AFQMC run on Ag1 Al1 In1 Li1 S4 in #82 finished: E_coh = 3.899 eV/atom
r²SCAN run on Ag3 Cu1 Ti4 Zr4 in #107 finished: E_f = -0.05 eV/atom
PET-OMat-S (machine-learned potential) run on Ga4 Pd3 Pt1 Sr2 in #115 (remark: without LO-TO splitting) finished: highest optical phonon frequency at Γ = 194 cm-1
HSE run on M-type lutetium orthotantalate finished: calculated E_gap = 5.67 eV
r²SCAN run on O6 Ru1 Ta1 Ti1 in #102, -1.5% biaxial strain in the (001) plane, other dimensions held finished: mean NN distance = 1.950 Å, minimum distance from Ta to its nearest neighbors = 1.958 Å, first-shell Ta bond distance (max.) = 2.010 Å
optB88-vdW run on Nb1 S6 Se4 Sn4 in #156 finished: V/N = 24.3 Å³/atom
PET-OMat-S (machine-learned potential) run on As2 Hf1 Pb2 Zr3 in #164, P-3m1 order with 17% unlike pairs finished: V/N = 23.0 Å³/atom
SevenNet-0 (machine-learned potential) run on MoIrCo6 in P4/mmm finished: lowest zone-centre optic mode frequency (negative when imaginary) = 117.0 cm-1
HSE run on tin(IV) oxide in #227 finished: E_f = -1.49 eV/atom; vs experiment: SnO2 (tetragonal, P42/mnm): formation enthalpy -1.995 eV/atom (298.15 K)
optPBE-vdW run on La1 Pt2 Zn2 in #123 finished: near-Fermi-level density of states (DOS, window half-width ≈ 0.2 eV) = 0.502 states/eV per atom
r²SCAN run on As1 C2 Sb1 Sc4 in #187, +1% biaxial strain in the (11-20) plane finished: near-Fermi-level density of states (DOS, window half-width ≈ 0.2 eV) = 0.262 states/eV per atom, E_strained − E_unstrained = 1.484 meV per atom, half-trace of the in-plane stress tensor (compression negative) = 1.700 GPa
GGA-PBEsol run on Li1 Nb1 Rh1 Tl1 in #216 (remark: doubtful) finished: static relative permittivity = 41.1
TASK run on Bi2 Sb1 Sc1 Te6 in #6 finished: calculated E_gap = 1.11 eV
HSE run on ordered In0.5Al0.5As in #156, -3% biaxial strain in the (11-20) plane finished: lowest zone-centre optic mode frequency (negative when imaginary) = 51.87 cm-1
r2SCAN+D3(BJ) run on ZrPtS4 in P2/m, +2% biaxial strain in the (100) plane, other dimensions held finished: calculated direct band gap = 1.169 eV
SevenNet-l3i5 (machine-learned potential) run on Ga2 O5 Pb2 in #71 (remark: without LO-TO splitting) finished: highest optical phonon frequency at Γ = 894 cm-1
LDA run on rhombohedral potassium metaniobate in #160, +2% biaxial strain in the (10-10) plane finished: calculated E_gap = 2.13 eV
WC run on Co1 Cu1 Ru2 in #123 (remark: doubtful: it includes the strain energy of another functional's geometry) finished: E_f = 0.26 eV/atom
r2SCAN+rVV10 run on Si2H7NS in Cc, -0.75% biaxial strain in the (001) plane (remark: doubtful: the cells may differ in a second way, such as a distortion that only some of them made, so their differences needn't come from the stated change) finished: length of lattice vector c = 8.287 Å, volumetric mass density = 1.400 g cm⁻³, (001) out-of-plane strain = 0.797 %
HSE run on Co3CuSe4S4 in C2/m, +3% shear strain between [010] and [100] finished: near-Fermi-level density of states (DOS, window half-width ≈ 0.4 eV) = 0.226 states/eV per atom, E_strained − E_unstrained = 1.514 meV per atom, shear stress σs = 0.956 GPa
TASK run on ordered Zn3Ga0.5Al0.5 in #65, Cmmm order finished: calculated E_gap = 0.00 eV
r²SCAN run on tungstic oxide in #113 finished: unit cell dimension a = 7.593 Å, length of lattice vector c = 3.891 Å, volumetric mass density = 6.865 g cm⁻³, mean NN distance = 1.798 Å, minimum distance from W to its nearest neighbors = 1.776 Å, first-shell W bond distance (max.) = 2.124 Å; vs experiment: WO3 (α): density 7.29 g/cm³ (theoretical (fully dense) density)
GGA-PBEsol run on Se4 Sn3 in #12, at 4.5 GPa finished: calculated E_gap = 0.00 eV
SevenNet-l3i5 (machine-learned potential) run on In1 Ni5 P1 in #123 finished: second-order elastic constant C44 = 53.46 GPa, isotropic Poisson ratio (VRH) = 0.354, vL (polycrystal) = 5.348 km/s, transverse wave speed cT in a polycrystalline solid = 2.544 km/s, Debye temperature derived from elastic moduli = 367.5 K
HSE run on Ag4 Cd2 Ge1 S8 Sn1 in #6 finished: calculated direct band gap = 1.613 eV
r²SCAN run on Al2 Fe9 Si1 in #164 finished: near-Fermi-level density of states (DOS, window half-width ≈ 0.4 eV) = 0.426 states/eV per atom, electron spin polarization in an energy window around EF = -25.14 %, GH = 72.34 GPa, aggregate Young's modulus Y (VRH) = 189.8 GPa, second-order elastic constant C11 = 316.4 GPa, second-order elastic constant C12 = 116.9 GPa
r2SCAN+rVV10 run on Pd4NiAgIn6 in I4/mmm finished: V/N = 17.2 Å³/atom
PET-OMAD-S+D3(BJ) (machine-learned potential) run on α-Al4SiC4, at 3 GPa finished: V/N = 10.8 Å³/atom; vs experiment: Al4SiC4 (P63mc) at ambient pressure: volume 11.20 Å³/atom (298 K, diffraction)
vdW-DF-cx run on Br2 Cl2 K2 Zn1 in #139 finished: V/N = 28.4 Å³/atom
HSE12s run on Mo1 Nb1 Ta1 W1 in #93 finished: calculated E_gap = 0.00 eV
PET-OMat-S (machine-learned potential) run on Cu12 Ni1 Pt1 in #2 finished: E_f = -0.03 eV/atom
HSE run on Mg2PbCl6 in P-31m finished: calculated E_gap = 5.23 eV